Compound	Symmetry	Case	Functional	Remark	Result	lab value
CuAu-ordered GaAlN2	-	neutral v_Ga, supercell of 32 atoms	GGA-PBE	-	M_tot per cell 3 Bohr magnetons; maximum spin magnetic moment on a single atom 0.705 Bohr magnetons	-
PdNiGe2	Pmm2	-	PET-OMat-S (machine-learned potential)	-	lowest optical phonon frequency at Γ (imaginary shown as negative) 97.61 1/cm	-
MnSe (manganese selenide)	R-3m	neutral v_Mn, supercell of 28 atoms	GGA-PBE	doubtful: the moment doesn't fit the electron count, so bands are partly filled on this k-mesh	computed largest energy gap near the Fermi level 0.433 eV; computed HOMO-LUMO gap 0.000 eV	undoped MnSe (NaCl type, Fm-3m): band gap 2.5 eV
Hf2ZrCN2	Pm	-	r2SCAN meta-GGA	-	atomic volume 12.0 A^3/atom	-
TiNbLi2 intermetallic	P4/mmm	-	GGA-PBE	-	atomic volume 15.5 A^3/atom	-
In4Se3S	Pm-3m	-	r2SCAN+rVV10	-	atomic volume 24.2 A^3/atom	-
Hf4Sn2SiGeO16	Pmmm	-	GGA-PBE	-	incompressibility 201 GPa	-
TlGaSSe	-	Cd substituting for Tl in a sheet, 11.1% Cd	GGA-PBE	doubtful	electron work function 5.46 eV	-
La3InN (lanthanum indium nitride)	P4/mmm	at a (001) biaxial strain of -1.2%	GGA-PBE	-	density of electronic states g(E) within roughly 0.4 eV on either side of the Fermi level 0.537 states/eV per atom	-
ZrTiO4 (zirconium titanium oxide)	Pc	neutral v_O (site 3 of 4), supercell of 24 atoms	r2SCAN meta-GGA	-	computed largest energy gap near the Fermi level 2.333 eV; computed HOMO-LUMO gap 0.731 eV	undoped ZrTiO4 (alloy, Pbcn): band gap 3.65 eV (diffuse reflectance at room temperature)
WMoN2	P3m1	(11-20) surface, 8.7 Å film	GGA-PBEsol	-	surface energy γ 1.54 J/m^2	-
Hf3TaC4 (hafnium tantalum carbide)	R-3m	-	GGA-PBE	-	a 3.256 Å; cell length c 31.97 Å	-
Ga12Te9Se2S	P31m	-	r2SCAN+D3(BJ)	-	hole eff. mass (directional harmonic avg.) 0.294 m0	-
PbCd4S5 (lead cadmium sulfide)	C2/m	(010) slab, 3.9 Å thick film	r2SCAN meta-GGA	-	mean nearest-neighbour distance 2.495 Å; geometric slab thickness excluding atomic radii 2.943 Å; smallest interatomic separation 2.453 Å	-
rock-salt ZrC	-	-	GGA-PBEsol	-	computed bandgap energy 0.00 eV	-
Ge2CrMoTe6	-	freestanding sheet	GGA-PBE	-	mean nearest-neighbour distance 2.622 Å; vertical height h between the lowest and highest atoms 3.480 Å; a 6.961 Å; mean Cr–neighbor distance (6 nearest neighbors) 2.784 Å; mean Mo–neighbor distance (6 nearest neighbors) 2.833 Å	-
CuAlI4	C2/m	sheet, 1 layer	GGA-PBE	-	CBM depth below vacuum 3.83 eV	-
Bi2Sb2Se3Te3	P1	neutral v_Se (next to 2 Bi and 4 Sb), 30-atom supercell, referenced to the pure elements	SevenNet-0+D3(BJ) (machine-learned potential)	-	E_f 1.43 eV	-
MoSiC2	R3m	neutral Mo_i, supercell of 28 atoms	GGA-PBEsol	-	density of electronic states g(E) within roughly 0.4 eV on either side of the Fermi level 0.408 states/eV per atom	-
HfGeZrTiO8	C2	neutral Cu_i, supercell of 24 atoms	WC	-	M_tot per cell 1 Bohr magnetons; maximum spin magnetic moment on a single atom 0.689 Bohr magnetons	-
Au4CuAgSn6 intermetallic	P3m1	-	GGA-PBEsol	-	density of electronic states g(E) within roughly 0.4 eV on either side of the Fermi level 0.339 states/eV per atom; mixing energy relative to Au2CuSn3 and Au2AgSn3 in the P-6m2 structure 0.222 meV per atom	-
HfZrC2 (hafnium zirconium carbide)	P4/mmm	neutral Zr_Hf, 32-atom supercell, referenced to the pure elements	TPSS	doubtful: it includes the strain energy of another functional's geometry	E_f 0.16 eV	-
coloradoite (HgTe)	-	(110) slab, 7.1 Å thick film	GGA-PBEsol	doubtful: it includes the strain energy of another functional's geometry	surface energy γ 0.20 J/m^2	-
TaCo3 intermetallic	R-3m	(0001) slab, 10.3 Å thick film	GGA-PBEsol	-	mean nearest-neighbour distance 2.483 Å; geometric slab thickness excluding atomic radii 8.239 Å; smallest interatomic separation 2.439 Å	-